First-principles data

Within rev-vdW-DF2, mullite-type Bi2Ga4O9 is found to have a K_0 of 92 GPa. In the lab, it shows a bulk modulus of 102 GPa (synchrotron powder XRD in diamond anvil cell).